First-principles data

zincblende gallium bismuthide(110) surface, 4.5 Å thin film by DFT (PBEsol) => surface energy γ 0.35 J/m^2
silver (Ag) (No. 225) by DFT-LDA => cell volume per atom 16.0 Å^3/atom; vs expt.: volume 17.05 Å³/atom (293 K, diffraction)
B20 cobalt monosilicide, substitutional Ge on the Si site (Ge_Si), 1 in every 16 substituted by DFT-LDA (remark: doubtful: it includes the strain energy of another functional's geometry) => ΔE_sub 1.03 eV
LiBGeO4 (No. 82), neutral B vacancy (V_B), 35 atoms per supercell by HSE06@PBE => computed largest energy gap near the Fermi level 3.510 eV, computed ε(lowest unoccupied) − ε(highest occupied) 2.366 eV, cell spin magnetic moment 3 Bohr magnetons, maximum atom-resolved spin moment 0.393 Bohr magnetons
TiSnSSe3, As substituting for S in a sheet, 1 in 6 by DFT (PBE) => ΔE_sub 0.79 eV
Sc2PBrCl2 (P4/mmm) by DFT (PBE) (remark: doubtful) => electronic DOS in a window of about ±0.4 eV centered on the Fermi energy 0.326 states/eV per atom
WTe2, sheet by DFT (PBEsol) => unit cell dimension a 3.488 Å, out-of-plane distance between the outermost atoms 3.622 Å
GeSi3 (No. 115), substitutional Co on the Si site (Co_Si) (next to 4 Si), 1 in every 24 substituted by DFT (PBEsol) => ΔE_sub 1.58 eV